Calculated properties

At the PBEsol level, ordered In0.75Ga0.25P0.75As0.25 (Cm, No. 8) shows a formation energy of -0.23 eV per atom.

At the PET-OMat-S (machine-learned potential) level, Ca2Pd3 (Immm) shows a formation energy of -0.68 eV per atom.

At the LDA level, magnesium nitride (P6_3/mmc, No. 194) shows an average volume per atom of 12.2 Å³ per atom.

At the MS2 level, AlTiIrTa (F-43m, No. 216) (remark: not the ground state) shows a formation energy of -0.48 eV per atom.

According to PBEsol, Cu6MoNb (P4/mmm, No. 123) has a wavenumber of the lowest-lying optical phonon at the Brillouin zone centre (negative if imaginary) of 27.76 1/cm, a ρab (phonon-limited, 300 K) of 38.05 μΩ cm, a phonon contribution to the c-axis resistivity at room temperature of 34.00 μΩ cm, an electron-phonon coupling constant λ of 0.372 and an electron mean free path at room temperature of 4.535 nm.

At the DD-RSH-CAM level, wolframite-type indium niobate shows a computed band gap Eg of 6.02 eV.

According to PBEsol, lanthanum oxybromide (P4/nmm, No. 129) (at p = 1.5 GPa) has an average volume per atom of 20.2 Å³ per atom. In the lab, LaOBr (P4/nmm) at ambient pressure shows a volume of 21.31 Å³/atom (diffraction).

According to PBEsol, CrSi2 (P4/mmm) (remark: not the ground state) has a wavenumber of the lowest-lying optical phonon at the Brillouin zone centre (negative if imaginary) of 208.5 1/cm.

At the PET-OMat-S (machine-learned potential) level, CsKSe (P42/mmc) shows a wavenumber of the lowest-lying optical phonon at the Brillouin zone centre (negative if imaginary) of 41.30 1/cm.

According to r2SCAN, In4ZnP4Se (R3m, No. 160) has a wavenumber of the lowest-lying optical phonon at the Brillouin zone centre (negative if imaginary) of 37.47 1/cm.

At the LDA level, SnFBr (C2/m, No. 12) (at p = 2 GPa) (remark: without LO-TO splitting) shows a highest Γ-point phonon frequency of 271 1/cm.

According to r2SCAN, cristobalite-type boron phosphate (I-4, No. 82) (at p = 8 GPa) has a lattice parameter along the a axis of 4.121 Å, a length of lattice vector c of 6.647 Å, a theoretical density of 3.111 g/cc, a mean NN distance of 1.465 Å, a shortest O nearest-neighbour distance of 1.454 Å and a longest O bond length in the first coordination shell of 1.522 Å. Measurements on BPO4 (tetragonal, I-4) find a density of 2.807 g/cm³ (X-ray density, hydrothermally grown). Measurements on BPO4 (tetragonal, I-4) at ambient pressure find a = 4.342, c = 6.645 Å.

At the PBEsol level, In2AlGaSe6 (P1) (at 8 GPa) (remark: doubtful) shows a static dielectric constant of 13.6.

At the LDA level, AlGaSc (Pmma, No. 51) shows a computed band gap Eg of 0.00 eV.

According to PBEsol, ordered LaAu2Zn0.5Cd1.5 (C222, No. 21) has a computed band gap Eg of 0.00 eV.

At the MN12-SX level, SrCdO2 (P4/mmm) shows a computed band gap Eg of 1.42 eV.

At the r2SCAN level, Al2InN3 (P3m1, No. 156) (uniaxial strain ∥ [0001]: +1.5%) shows a strain-induced change in total energy of 3.016 meV atom⁻¹ and a uniaxial normal stress (compression negative) of 5.540 GPa.

At the PET-OMat-S (machine-learned potential) level, Ga3Al2N4P (Cm) (-2% biaxial strain in the (010) plane) shows a wavenumber of the lowest-lying optical phonon at the Brillouin zone centre (negative if imaginary) of 102.9 1/cm.

At the evGW@r2SCAN level, Zr3SSe5 (P3m1, No. 156) shows a computed minimum direct band gap of 1.986 eV.

At the optPBE-vdW level, GaSCl (P2_1/m, No. 11) shows an average volume per atom of 25.4 Å³ per atom.

According to r2SCAN, V3N (P6_322, No. 182) (constrained to the Fe3N lattice) has a wavenumber of the lowest-lying optical phonon at the Brillouin zone centre (negative if imaginary) of -97.71 1/cm.

According to PBEsol, Ba2AgN (R3m) (remark: doubtful) has a ⟨ε∞⟩ of 14.91 and a n_avg (long-wavelength limit, mean over directions) of 3.862.

At the optB88-vdW level, Ni5Al4Si (P4/mmm) shows a computed band gap Eg of 0.00 eV.

At the PBEsol level, Ag3ZnPt4La2 (C222, No. 21) shows a longitudinal wave velocity of the polycrystalline aggregate of 3.585 km s⁻¹, a polycrystalline shear wave velocity of 1.519 km s⁻¹ and a Debye temperature derived from elastic moduli of 188.9 K.

According to BEEF-vdW, Ti2Si3C5 (I-4m2) (remark: doubtful) has a harmonic mean of the directional hole effective masses of 0.705 mₑ.

According to LDA (VWN), WTaSe3S (Pm, No. 6) (+0.75% biaxial strain parallel to (001)) has a DOS within ~0.2 eV of EF of 0.500 states/eV per atom.

According to GAM, Mg2Sr3As4 (C2/m, No. 12) has a highest zone-center phonon frequency of the computed cell of 255.7 1/cm.

According to rVV10, SnSSe (P2_1/m, No. 11) has a wavenumber of the lowest-lying optical phonon at the Brillouin zone centre (negative if imaginary) of 60.79 1/cm.

According to HSE06, CrVMoTaC2 (P4mm, No. 99) has a DOS within ~0.2 eV of EF of 0.416 states/eV per atom.

According to HSE06, Pb2GeSiO8 (C2/m) (on the lattice of Sn2GeSiO8) (remark: doubtful: a control may not isolate what it is meant to, or may not be quite as described) has a computed minimum direct band gap of 2.619 eV.

According to r2SCAN+D4, ordered AlP0.875As0.125 (F-43m, No. 216) has an effective mass of electrons of 0.31 mₑ.

At the r2SCAN level, NbW2TiC2 (Pm, No. 6) shows a formation energy of -0.46 eV per atom.